Computed values

crystal, space group, system, theory, remark, result, expt.
AuZnZr2, "P4/mmm, no. 123", -, rev-vdW-DF2, doubtful: it includes the strain energy of another functional's geometry, energy of formation -0.40 eV per atom, -
AlC2Nb2W, "P6_3mc, no. 186", "tin dopant on an aluminum site (Sn(Al)), 1 out of 8", r²SCAN, -, lattice constant a 3.089 Å; lattice constant c 19.05 Å; mean distance from the doped site to its 12 nearest neighbours 2.987 Å; change in volume per atom 0.739 %, -
Co5Ga4Al, P4/mmm, -, GGA-PBEsol, -, theoretical band gap 0.00 eV, -
N2OTaY, "Pmc2_1, no. 26", "neutral vacant oxygen site (Va(O)), 40 atoms/cell", HSE, -, theoretical widest gap near the Fermi level 1.702 eV; theoretical gap between filled and empty levels 1.442 eV, "undoped N2OTaY (alloy, Pnma): band gap = 2.1 eV (diffuse reflectance)"
Au2NSr4, "I4/mmm, no. 139", "(100) face, slab thickness = 7.6 Å", r²SCAN, -, density of states within about 0.2 eV of the Fermi level 0.557 states/eV per atom, -
CaRh2GaGe, I4mm, "(100) surface, 10.4 Å film", r2SCAN+SOC, -, work function 4.08 eV, -
BeNaP, "P6_3/mmc, no. 194", "neutral antisite sodium on the beryllium sublattice (Na(Be)), 54 atoms/cell", DD-RSH-CAM, -, theoretical widest gap near the Fermi level 0.754 eV; net spin moment of the cell 1 μB; largest spin moment on one atom 0.120 μB, -
CdSe3TeZn3, "R3m, no. 160", "neutral vacant zinc site (Va(Zn)), 32-atom host supercell, chemical potentials taken from the elemental phases", HSE, doubtful: it includes the strain energy of another functional's geometry, defect formation energy 3.90 eV, -